Calculated properties

crystal	space group	case	method	remark	result	measured
Mg-Y-Sc compound Mg2Y3Sc	P4/mmm, no. 123	neutral vacant Y site (Vac_Y) (next to 8 Mg and 6 Y), 54-atom simulation cell	r²SCAN	-	density of states within about 0.4 eV of the Fermi energy 1.259 states/eV per atom	-
Ti2Pd3Te8Se2	P3m1, no. 156	Nb-on-Ti substitution (Nb_Ti) (next to 3 Se and 3 Te), 1/6 substitution	r2SCAN+D3(BJ)	-	substitution energy 1.36 eV	-
Heusler MnCo2Si	Fm-3m, no. 225	Zr-on-Co substitution (Zr_Co), 1/16 substitution	PBEsol+DMFT	-	largest long-lived d-shell local moment in the paramagnetic state 3.306 μ_B; max. instantaneous d moment 3.506 μ_B	-
Te2Se	-	neutral vacant Te site (Vac_Te) (6-fold site) in a sheet, 48-atom host supercell, Se-rich regime	PET-OMat-S+D3(BJ) (machine-learned potential)	-	formation energy 0.85 eV	-
HfTaB4	P6/mmm	(11-20) surface, 6.2 Å film	HSE	-	electron work function 4.73 eV	-
Ti2TaNbCo12	P4/mmm	Mn substituting for Ti, 1 in 4	GGA-PBEsol	-	unit-cell edge length a 7.099 Å; lattice constant c 3.538 Å; average nearest-neighbor distance at the 12-coordinate dopant site 2.430 Å; relative change in mean atomic volume -1.040 %	-
hexagonal Nb5Si3	-	-	BLYP	doubtful: the average over energy may be far from the value at the Fermi level itself, and can even change the other way	density of states within about 0.4 eV of the Fermi energy 0.729 states/eV per atom	-
(100)-oriented Sn2SiGe3 surface	I-4m2, no. 119	4.2 Å slab, dangling bonds saturated with H	r²SCAN	-	valence band maximum below the vacuum level 4.88 eV	-
Ru3P2	P-3m1	-	GAM	-	density of states within about 0.4 eV of the Fermi energy 0.605 states/eV per atom	-
yttrium aluminum nitride Y6Al2N	Fm-3m, no. 225	(111) surface, film 21.9 angstroms in thickness	r²SCAN	-	surface energy σ 1.10 J m-2	-
Sc2C3N6	C2/m, no. 12	-	GGA-PBEsol	-	hole eff. mass (directional harmonic avg.) 1.118 m0; isotropic shear modulus μ (Hill approximation) 57.35 GPa; Hill-averaged Young's modulus 149.3 GPa; max. Γ phonon freq. (computed cell) 2105 cm^-1; Poisson's ratio (Voigt–Reuss–Hill average) 0.301; aggregate compressional wave velocity VP 8.267 km/s	-
LiCdBO3	P-1	(001) surface, 11.0 Å film	BEEF-vdW	-	calculated Eg (direct) 3.135 eV	-
niobium arsenide NbAs2	C2/m, no. 12	-	r²SCAN	-	cell volume per atom 18.2 A^3/atom	volume 18.01 Å³/atom (295 K, diffraction)
Hf2TiSe4Te2	Cm, no. 8	isolated sheet, N = 2 layers	optB88-vdW	doubtful	electron work function 5.18 eV	-
Zr2IClBr4	Amm2, no. 38	-	SCAN+rVV10	doubtful: the cells may differ in a second way, such as a distortion that only some of them made, so their differences needn't come from the stated change	calculated band-gap energy 0.27 eV	-
Nb15In	Pm-3m	neutral N interstitial, 32-atom cell, Nb-rich	r2SCAN+D3(BJ)-ATM	-	formation energy -2.36 eV	-